First-principles data

In experiments on CO (P213), the refractive index is 1.3 (film, at 632.8 nm, 20 K, laser interferometry).
Q: What does mBJ give for orthorhombic CO (Pnma) (at 0.5 GPa)?
A: The onset of strong absorption (10 per μm) is 8.170 eV, the reflectance at 589 nm is 2.121 %, the refractive index at 589 nm is 1.341, the extinction coefficient at 589 nm is 0.000, the refractive index at 193 nm is 1.457 and the extinction coefficient at 193 nm is 0.000.

Q: What does HSEsol give for cubic La₃Cu₃Sb₄ (I4̄3d)?
A: The onset of strong absorption (10 per μm) is 1.327 eV, the reflectance at 589 nm is 53.82 %, the refractive index at 589 nm is 4.592, the extinction coefficient at 589 nm is 2.916, the refractive index at 193 nm is 1.175 and the extinction coefficient at 193 nm is 2.345.

Q: What does HSE06 give for tetragonal Li₂SrGeSe₄ (I4̄2m) (at 2 GPa)?
A: The onset of strong absorption (10 per μm) is 3.877 eV, the reflectance at 589 nm is 17.67 %, the refractive index at 589 nm is 2.450, the extinction coefficient at 589 nm is 0.000, the refractive index at 193 nm is 2.655 and the extinction coefficient at 193 nm is 1.773.

Task: estimate the HSE06 result for tetragonal In₄Al₂Sb₃As₃ (P4̄m2) (+2.4% biaxial strain in the (001) plane).
Answer: onset of strong absorption (10 per μm) 1.792 eV, reflectance at 589 nm 37.22 %, refractive index at 193 nm 0.989 and extinction coefficient at 193 nm 2.376

Q: What does HSE06 give for monoclinic BaSrO₄ (C2/m) (at 16 GPa)?
A: The onset of strong absorption (10 per μm) is 8.093 eV, the reflectance at 589 nm is 9.799 %, the refractive index at 589 nm is 1.911, the extinction coefficient at 589 nm is 0.000, the refractive index at 193 nm is 2.114 and the extinction coefficient at 193 nm is 0.054.

Task: estimate the r2SCAN result for trigonal MgGeF₆ (P3̄1c).
Answer: onset of strong absorption (10 per μm) 7.754 eV, reflectance at 589 nm 2.953 %, refractive index at 589 nm 1.415, extinction coefficient at 589 nm 0.000, refractive index at 193 nm 1.524 and extinction coefficient at 193 nm 0.000

Task: estimate the DD-r²SCANH result for trigonal Cs₆OS₂ (P3̄m1) (at 0.5 GPa).
Answer: onset of strong absorption (10 per μm) 4.457 eV, reflectance at 589 nm 10.32 %, refractive index at 589 nm 1.946, extinction coefficient at 589 nm 0.000, refractive index at 193 nm 1.810 and extinction coefficient at 193 nm 0.968

Q: What does MGGAC give for monoclinic Bi₃GaS₃Te₃ (Pm) (+2.4% biaxial strain in the (001) plane)?
A: The onset of strong absorption (10 per μm) is 2.110 eV, the reflectance at 589 nm is 40.51 %, the refractive index at 589 nm is 4.452, the extinction coefficient at 589 nm is 0.455, the refractive index at 193 nm is 1.057 and the extinction coefficient at 193 nm is 1.690.

Task: estimate the HSE06 result for triclinic CaTi₂O₅ (P1̄) (on the lattice of CaGe2O5).
Answer: onset of strong absorption (10 per μm) 5.001 eV, reflectance at 589 nm 13.46 %, refractive index at 589 nm 2.159, extinction coefficient at 589 nm 0.000, refractive index at 193 nm 2.308 and extinction coefficient at 193 nm 0.873

Task: estimate the LAK result for orthorhombic SiSe₂ (Ibam).
Answer: onset of strong absorption (10 per μm) 3.822 eV, reflectance at 589 nm 15.86 %, refractive index at 589 nm 2.324, extinction coefficient at 589 nm 0.000, refractive index at 193 nm 2.716 and extinction coefficient at 193 nm 1.409

Task: estimate the mBJ result for monoclinic CsRbI₂O₆ (Pm).
Answer: onset of strong absorption (10 per μm) 4.635 eV, reflectance at 589 nm 7.834 %, refractive index at 589 nm 1.777, extinction coefficient at 589 nm 0.000, refractive index at 193 nm 1.740 and extinction coefficient at 193 nm 0.546

Task: estimate the PBEsol result for BaZrSnO5 (C2/c).
Answer: onset of strong absorption (10 per μm) 3.663 eV, reflectance at 589 nm 14.03 %, refractive index at 589 nm 2.198, extinction coefficient at 589 nm 0.000, refractive index at 193 nm 1.870 and extinction coefficient at 193 nm 0.837

As measured, unstrained AgGaS2 (chalcopyrite, I-42d) has a refractive index of 2.4.
Q: What does r²SCAN0 give for chalcopyrite AgGaS₂ (+3.6% biaxial strain in the (100) plane, other dimensions held)?
A: The onset of strong absorption (10 per μm) is 4.016 eV, the reflectance at 589 nm is 16.47 %, the refractive index at 589 nm is 2.366, the extinction coefficient at 589 nm is 0.000, the refractive index at 193 nm is 2.791 and the extinction coefficient at 193 nm is 0.988.

Q: What does r2SCAN give for cubic HfRuFeGe (F4̄3m) (on the lattice of TiRuFeGe)?
A: The onset of strong absorption (10 per μm) is 1.216 eV, the reflectance at 589 nm is 51.07 %, the refractive index at 589 nm is 5.242, the extinction coefficient at 589 nm is 1.972, the refractive index at 193 nm is 2.099 and the extinction coefficient at 193 nm is 2.916.

Q: What does HSE06 give for orthorhombic ScCuO₃ (Pbcm)?
A: The onset of strong absorption (10 per μm) is 2.913 eV, the reflectance at 589 nm is 23.34 %, the refractive index at 589 nm is 2.869, the extinction coefficient at 589 nm is 0.000, the refractive index at 193 nm is 2.177 and the extinction coefficient at 193 nm is 0.630.

In experiments on unstrained Y2S3 (P21/m), the refractive index is 2.61 (at 589 nm).
Task: estimate the r2SCAN result for orthorhombic Y₂S₃ (Fddd) (on the lattice of Sc2S3).
Answer: onset of strong absorption (10 per μm) 2.392 eV, reflectance at 589 nm 27.01 %, refractive index at 589 nm 3.163, extinction coefficient at 589 nm 0.041, refractive index at 193 nm 2.482 and extinction coefficient at 193 nm 1.396

Task: estimate the HSE06 result for TlIF6 (R-3m).
Answer: onset of strong absorption (10 per μm) 4.928 eV, reflectance at 589 nm 7.263 %, refractive index at 589 nm 1.738, extinction coefficient at 589 nm 0.000, refractive index at 193 nm 1.416 and extinction coefficient at 193 nm 0.023

Task: estimate the HSE06 result for monoclinic BaZrTiO₅ (C2/c) (on the lattice of BaZrGeO5).
Answer: onset of strong absorption (10 per μm) 5.845 eV, reflectance at 589 nm 10.81 %, refractive index at 589 nm 1.980, extinction coefficient at 589 nm 0.000, refractive index at 193 nm 2.763 and extinction coefficient at 193 nm 0.746

Q: What does r2SCAN give for monoclinic InAl₂As₃ (Cm) (Imm2 order)?
A: The onset of strong absorption (10 per μm) is 2.659 eV, the reflectance at 589 nm is 31.88 %, the refractive index at 589 nm is 3.585, the extinction coefficient at 589 nm is 0.168, the refractive index at 193 nm is 1.375 and the extinction coefficient at 193 nm is 2.622.

Task: estimate the r2SCAN result for MgCdGe2P3As (P1).
Answer: onset of strong absorption (10 per μm) 2.163 eV, reflectance at 589 nm 38.22 %, refractive index at 589 nm 4.214, extinction coefficient at 589 nm 0.314, refractive index at 193 nm 1.596 and extinction coefficient at 193 nm 2.385

Task: estimate the evGW0@r²SCAN result for orthorhombic ZrSeTe (I2₁2₁2₁) (+1% uniaxial strain along [010]).
Answer: onset of strong absorption (10 per μm) 2.845 eV, reflectance at 589 nm 21.55 %, refractive index at 589 nm 2.733, extinction coefficient at 589 nm 0.000, refractive index at 193 nm 1.461 and extinction coefficient at 193 nm 1.516

Q: What does B1WC give for Rb2Na2Au2SbP (Pm)?
A: The onset of strong absorption (10 per μm) is 1.949 eV, the reflectance at 589 nm is 33.96 %, the refractive index at 589 nm is 3.656, the extinction coefficient at 589 nm is 0.682, the refractive index at 193 nm is 1.149 and the extinction coefficient at 193 nm is 1.576.

Q: What does r2SCAN give for cubic AlSn₂TaO₆ (Fm3̄m) (on the lattice of ScSn2TaO6)?
A: The onset of strong absorption (10 per μm) is 3.443 eV, the reflectance at 589 nm is 23.11 %, the refractive index at 589 nm is 2.852, the refractive index at 193 nm is 1.424 and the extinction coefficient at 193 nm is 2.083.

In the lab, SrAl2O4 (P21) shows a refractive index of 1.663 (at 589 nm, greatest principal value).
Q: What does TM give for SrAl2O4 (P21)?
A: The onset of strong absorption (10 per μm) is 5.613 eV, the reflectance at 589 nm is 7.388 %, the refractive index at 589 nm is 1.747, the extinction coefficient at 589 nm is 0.000, the refractive index at 193 nm is 2.155 and the extinction coefficient at 193 nm is 0.286.